Simulation summary

Measurements on ZnO (P63mc) find a band gap of 3.3 eV (adamantine, 300 K).
Task: estimate the LC-ωPBE result for zinc monoxide (ZnO) (on the r2SCAN structure).
Answer: calculated least direct gap 7.74 eV

Task: estimate the MS2 result for ulexite (NaCaB5O6(OH)6·5H2O).
Answer: calculated least direct gap 5.54 eV

Task: estimate the BLYP result for samarium(III) phosphate (SmPO4) in P21/c, No. 14 (remark: 4f levels left out).
Answer: calculated least direct gap 5.68 eV

As measured, CdF2 (Fm-3m) has a smallest direct gap of 8.4 eV.
Q: What does PBE0 give for cubic cadmium difluoride?
A: The calculated least direct gap is 6.51 eV.